DFT results

Ba5Si2N6 (#15); DFT-r2SCAN; average volume per atom 19 A^3/atom; vs experiment: Ba5Si2N6 (P212121): volume 18.66 Å³/atom (diffraction)
Cu3SeAt (#8); r2SCAN+rVV10; average volume per atom 21 A^3/atom
SrZn5 (P6/mmm); DFT-r2SCAN; average volume per atom 18 A^3/atom; vs experiment: SrZn5 (Pnma): volume 19.59 Å³/atom (diffraction)
CaYbCN2Cl2 (#8); DFT-r2SCAN; average volume per atom 18 A^3/atom
Ru2Sm3Ge4 (#12); DFT-r2SCAN; average volume per atom 21 A^3/atom; vs experiment: volume 20.09 Å³/atom (diffraction)
Ge3H (#166); r2SCAN+rVV10; average volume per atom 19 A^3/atom
YCa4S5 (#139); DFT-r2SCAN; average volume per atom 23 A^3/atom
Ra2AcIrO6 (R-3); DFT-r2SCAN; average volume per atom 17 A^3/atom